Computed values

calcite-type ScBO₃
functional: HSEsol
volume per atom: 10 A^3/atom
experiment: volume 9.93 Å³/atom (diffraction)

Sc5O4N2 in P-3m1
functional: r²SCAN
volume per atom: 11 A^3/atom

EuYRh6B4 in Pmmm
functional: r²SCAN
volume per atom: 13 A^3/atom

BaTiP₂ in P4/nmm
functional: r²SCAN
volume per atom: 26 A^3/atom

Nb5Ge4 in Pnma
functional: r²SCAN
volume per atom: 17 A^3/atom

Mg₃SnN in Pm-3m
functional: r²SCAN
volume per atom: 17 A^3/atom

Ti4Ni15Si in P4/m
functional: r²SCAN
volume per atom: 11 A^3/atom

MgTaAl₂ in P4/mmm
functional: r²SCAN
volume per atom: 18 A^3/atom

Y₃Zr₂Sn₂Sb in P4/nmm
functional: r²SCAN
volume per atom: 27 A^3/atom

Ca₃Y₂O₆ in P-3m1
functional: r²SCAN
volume per atom: 14 A^3/atom

K₂Lu₂HfO₆ in C2/m
functional: r²SCAN
volume per atom: 16 A^3/atom

ZnBeGeSiN₄ in Pmc2₁
functional: HSEsol
volume per atom: 10 A^3/atom

Bi₅Nb₂O₁₂ in C2/m
functional: r²SCAN
volume per atom: 15 A^3/atom

Li2Ni5O6 in P-3m1
functional: r2SCANh
volume per atom: 9 A^3/atom

Ag₃TaS₄ in P-43n
functional: r²SCAN
volume per atom: 22 A^3/atom

CaCdS2 in R-3m
functional: r2SCAN+rVV10
volume per atom: 21 A^3/atom

Ca₈PtGe₁₅O₄₀ in C2
functional: r2SCANh
volume per atom: 11 A^3/atom

Au₂Si₉O₁₉ in Cmcm
functional: HSE
volume per atom: 20 A^3/atom

SrLa₂W₂ReN₉ in P3c1
functional: r²SCAN
volume per atom: 13 A^3/atom

La16In14SnRuO48 in P-1
functional: r2SCANh
volume per atom: 14 A^3/atom

CaS in P6₃/mmc
functional: r²SCAN
volume per atom: 23 A^3/atom
experiment: CaS (Fm-3m): volume 23.03 Å³/atom (diffraction)

Pd₂GaSi in P2₁
functional: r²SCAN
volume per atom: 14 A^3/atom

RaZrS₃ in Pnma
functional: r2SCAN+rVV10
volume per atom: 26 A^3/atom

Li₃Ag₄Cd₆In₇S₂₀ in I-4
functional: r²SCAN
volume per atom: 24 A^3/atom